## tetragonal Ag5AlMg2 in P4/mmm, #123
DFT-LDA results
ΔE_f: -0.21 eV per atom

## monoclinic O32P8Sb7Y in Cm, #8
rev-vdW-DF2 results
volume: 13.5 Å3/atom

## orthorhombic Al2Mo3O12 in Pbcn, #60
an optimally tuned hybrid (PBE-based, with a spin-orbit correction) results
excess of the minimum direct energy gap over E_g as predicted by the optimally tuned hybrid: 0.05 eV

## tetragonal As4CdIn2Si in I-42m, #121
G0W0 with spin-orbit coupling results
calculated electronic band gap: 0.92 eV

## monoclinic B4Fe9Ir3 (11-1) surface in Pm, #6
RPBE results
E_ads of OH (RPBE): -1.03 eV
E_ads of OOH (RPBE): 2.41 eV
DFT-RPBE adsorption energy of OH relative to that of OOH: -3.438 eV

## CaGdZn4 in Imm2, (031) surface
r2SCAN meta-GGA results
γ_surf: 1.08 J m-2

## DyAg5Al7 in Imm2
r2SCAN meta-GGA results
remark: 4f moments left out
magnetic moment per atom: 0.00 μB/atom

## cubic MnPt6Sc in Fm-3m, #225
r2SCAN meta-GGA results
volume: 15.4 Å3/atom

## LiHf36Sn18P17 in P-3m1
r2SCAN meta-GGA results
magnetic moment per atom: 0.00 μB/atom

## hexagonal Ba2CrNbO6 in P63/mmc, #194
r2SCAN meta-GGA results
maximum local moment m_max: 2.27 μ_B
saturation magnetic polarisation J_s: 0.00 T
FM stabilisation energy against the most favourable competing order: -81 meV per magnetic atom

## rhombohedral B2CaO6Zr in R-3, #148
G0W0@r2SCAN (with r2SCAN's spin-orbit coupling added) results
calculated spin-orbit-corrected G0W0 minimum direct gap: 7.49 eV
calculated ΔE_g (direct minus fundamental, SOC-corrected G0W0): 0.00 eV

## tetragonal InLa5Se4 in I4/m, #87
DFT (PBEsol) results
volume: 28.6 Å3/atom

## monoclinic O6Sc3Y in P21/m, #11, substitutional calcium on the scandium site (CaSc)
the study of a defect (r2SCAN, against HSE06's band edges, with one trapped carrier's self-interaction removed) results
ΔH_f of the defect at E_F = E_VBM + E_g/2 in its most favorable growth limit: 0.12 eV

## Bi2In2Te5 in P-3m1
r2SCAN+rVV10 results
ΔE_f: -0.27 eV per atom

## cubic OTa (221) surface in Pm-3m, #221
r2SCAN meta-GGA results
γ_surf: 2.55 J m-2

## Hg2ZnTe3 in Cc, (010) surface
r2SCAN+rVV10 results
γ_surf: 0.30 J m-2

## WFeB in Pnma, (101) surface
r2SCAN meta-GGA results
γ_surf: 3.24 J m-2

## Co2Si in Pnma
r2SCAN, for its lowest face results
surface energy: 2.08 J m-2
work function: 4.83 eV

## orthorhombic C2F4S2 in Pbca, #61
HSE06+D3 results
ΔE_f: -0.97 eV per atom

## orthorhombic O6PbTi2 in Pbcn, #60, ion: Cu, by: interstitial, directions: 1
HSE06 (on a learned potential's structures, which DFT didn't relax again where its forces were small, with any size correction from that potential's own relaxations, and in HSE06's lattice) results
remark: here with no correction for the supercell's size
E_m (Cu_i, lowest-barrier path, HSE06): 0.482 eV

## orthorhombic BC3Lu3 in Cmcm, #63
r2SCAN meta-GGA results
ΔE_f: -0.64 eV per atom

## orthorhombic Br3CsPb in Pnma, #62
HSE06+D3 results
volume: 36.2 Å3/atom
experiment: volume 39.66 Å³/atom (293 K, diffraction)

## rhombohedral C5Ta2Zr3 in R-3m, #166, gallium interstitial (Ga(i))
r2SCAN meta-GGA results
change in total magnetic moment of the cell on adding one Ga atom: 0.00 μ_B

## α-ZnP2O6 in C2/c, (110) surface
r2SCAN meta-GGA results
remark: about 2.3 eV more on a face of like energy
E_vac − E_CBM (semilocal DFT): 2.58 eV
E_vac − E_VBM (semilocal DFT): 8.26 eV

## Zr4PTe5 in C2/m
r2SCAN meta-GGA results
magnetic moment per atom: 0.00 μB/atom

## tetragonal CrLiO4Ti in P4322, #95
r2SCAN meta-GGA results
bulk modulus B_0: 138 GPa

## B20 RuSi
HSE06 with spin-orbit coupling where it matters, averaged at 300 K, over all directions results
⟨m_h*⟩ (HSE06): 1.21 mₑ

## rhombohedral InScSe3 in R3m, #160
r2SCAN+rVV10 results
theoretical density: 4.98 g cm⁻³
energy above the lowest-energy combination of other phases: 23 meV atom⁻¹
crystal binding energy relative to isolated atoms: 4.30 eV per atom

## triclinic CuO48Si23 in P1, #1
r2SCAN0 results
volume: 23.4 Å3/atom

## thortveitite-type Ca2As2O7 in C2/m
HSE06 hybrid DFT results
magnetic moment per atom: 0.00 μB/atom

## monoclinic Cu11NaO16P4 in Cm, #8, spin polarization neglected
r2SCANh results
theoretical density: 4.89 g cm⁻³

## orthorhombic As4Sc5Te (010) surface in Immm, #71
r2SCAN+rVV10 results
vacuum work function: 3.83 eV